First-principles data

r2SCAN run on tetragonal rubidium hexaiodotellurate finished: ΔEf = -0.9 eV per atom
PBE run on TmMgGa (P-62m) finished: cell volume per atom = 22 A^3/atom; vs experimental value: volume = 21.75 Å³/atom (diffraction)
r2SCAN+rVV10 run on cubic C1 Ga2 Ni6 (No. 225) finished: ΔEf = -0.2 eV per atom
r2SCAN run on BaMnZnAs2 (I-4m2) finished: net magnetic moment μ = 0.0 μB/atom
HSE06 run on monoclinic Cs2 Se3 Sn1 (No. 12) finished: calculated minimum direct band gap = 2.78 eV
PBE run on Ag2MgHfO4 (C2/m) finished: calculated density = 7.16 g/cm³, energy relative to competing phases = 3 meV per atom, cohesive energy (E_coh) = 5.18 eV per atom
r2SCAN run on monoclinic Cs2 O5 Si1 Ti1 (No. 5) finished: ΔEf = -2.8 eV per atom
PBEsol run on trigonal Cu1 Ni1 O2 (No. 152), compare: mixture finished: PBEsol equilibrium volume = 9.17 A^3/atom, formation energy calculated with the PBEsol functional = -0.599 eV per atom, highest PBEsol on-site magnetic moment = 1.02 Bohr magnetons
r2SCAN+U run on monoclinic diuranium pentoxide (No. 12) finished: largest local moment = 0.87 Bohr magnetons, Js = 0.00 T, energy of the lowest non-ferromagnetic order relative to the ferromagnetic state = -5.3 meV per magnetic atom
r2SCAN run on tetragonal Cd1 Gd2 Pd2 (No. 127) finished: ΔEf = -0.8 eV per atom
r2SCAN linear response, Monte Carlo run on BiRuTcO6 (P-31c), transition: Curie finished: linear-response Curie temperature TC = 299 K
r2SCAN+D3 run on CsSbAsF7 (P21) finished: ΔEf = -2.6 eV per atom
r2SCAN run on tetragonal C3 Ni2 Re2 Ta3 (No. 139) finished: net magnetic moment μ = 0.0 μB/atom
r2SCAN+U run on LuFe2O4 (R-3m) finished: calculated density = 6.76 g/cm³, energy relative to competing phases = 52 meV per atom, DOS at EF = 0.15 per eV per atom
r2SCAN run on tetragonal Cl2 F2 K2 Mg1 (No. 139) finished: ion-clamped dielectric constant (r²SCAN) = 2.34
r2SCAN run on ThIn (Pbcm) finished: cell volume per atom = 30 A^3/atom; vs experimental value: volume = 29.22 Å³/atom (diffraction)